[LDA] MnN (space group I4/mmm, No. 139), (001)-plane biaxial strain: -1%: calculated VBM–CBM gap = 0.00 eV
[mTASK] MgCdZnSe2S (space group P1, No. 1), P1 ordering, 50% unlike pairs: calculated VBM–CBM gap = 3.37 eV
[r²SCAN] stishovite (SiO2) (space group P42/mnm): calculated VBM–CBM gap = 6.51 eV [experiment: optical gap 8.75 eV (single crystal, 290 K, optical absorption threshold)]
[HSE06] Mg2ScCrO6 (space group C2/m, No. 12), at the lattice parameters of Mg2ScMoO6: calculated VBM–CBM gap = 0.76 eV
[HSEsol] CaLaFe4Ge4 (space group P4/mmm), on the lattice of CaLaRu4Ge4: calculated VBM–CBM gap = 0.00 eV
[HSE06+D3(BJ)] C12H12O4 (space group C2/m): calculated VBM–CBM gap = 6.11 eV
[r²SCAN] Co3Ni (space group P-6m2, No. 187), at 8 gigapascals: calculated VBM–CBM gap = 0.00 eV
[LDA] 2H-YCuO2, (10-10)-plane biaxial strain: +1.2%: calculated VBM–CBM gap = 2.58 eV [experiment: unstrained YCuO2 (phase not stated): optical gap 3.5 eV]
[PBEsol] La2W (space group I4/mmm, No. 139): calculated VBM–CBM gap = 0.00 eV
[MS-PBEl] MoNbV2C3 (space group R3m): calculated VBM–CBM gap = 0.00 eV
[HSE12] S (space group P-1, No. 2), at 1 gigapascals: calculated VBM–CBM gap = 3.41 eV [experiment: S (native sulfur, Fddd) at ambient pressure: band gap 2.6 eV (approximate)]
[HSE06+D3] C4H20B4Cl2N2O6 (space group P-1), at 1 GPa: calculated VBM–CBM gap = 5.37 eV
[HSE06] ZrNi2Si2 (space group I4/mmm), -1% biaxial strain in the (100) plane: calculated VBM–CBM gap = 0.00 eV
[HSE06] 2H-GaAs, (11-20)-plane biaxial strain: -3%: calculated VBM–CBM gap = 1.12 eV [experiment: unstrained GaAs (sphalerite, F-43m): band gap 1.43 eV (at Γ)]
[M06-SX] AuSbS2 (space group Pnma, No. 62): calculated VBM–CBM gap = 1.68 eV
[HSE06] Ag2CuAu9 (space group C2/m, No. 12), (100)-plane biaxial strain: +1.5%: calculated VBM–CBM gap = 0.00 eV
[Hartree-Fock] WMoSe4 (space group Amm2): calculated VBM–CBM gap = 6.12 eV [experiment: Mo0.5W0.5Se2 (monolayer, P63/mmc): optical gap 1.65 eV (monolayer, 12 K, photoluminescence)]
[mBJ] Mg2Hg3ZnS6 (space group P3m1), at 0.5 GPa: calculated VBM–CBM gap = 1.58 eV
[B3PW91] BeHg3SeTe3 (space group Amm2), at 2 GPa: calculated VBM–CBM gap = 0.96 eV
[DD-r2SCANH] Na2ZnSiSe4 (space group I-42m, No. 121), at the lattice parameters of Na2CdSiSe4: calculated VBM–CBM gap = 2.41 eV
[r²SCAN] YSc2P3 (space group I4/mmm): calculated VBM–CBM gap = 0.00 eV
[HSE06] NbOF2 (space group P4/mmm): calculated VBM–CBM gap = 0.00 eV
[r²SCAN] KAuPSe3 (space group C2/m, No. 12), [100] axis strained uniaxially by -1.2%: calculated VBM–CBM gap = 1.36 eV [experiment: unstrained KAuPSe3 (C2/m): band gap 1.93 eV (powder, 295 K, diffuse reflectance absorption edge)]
[r²SCAN] CaMgSb (space group I4/mmm, No. 139), [001] axis strained uniaxially by -2%: calculated VBM–CBM gap = 0.00 eV